barium manganese arsenide BaMn2As2 [I4/mmm, #139]
functional: PBE+U
lattice constant a: 4.280 Å
lattice constant c: 13.703 Å
measured: a = 4.168, c = 13.468 Å (tetragonal ThCr2Si2-type, 300 K, neutron powder diffraction)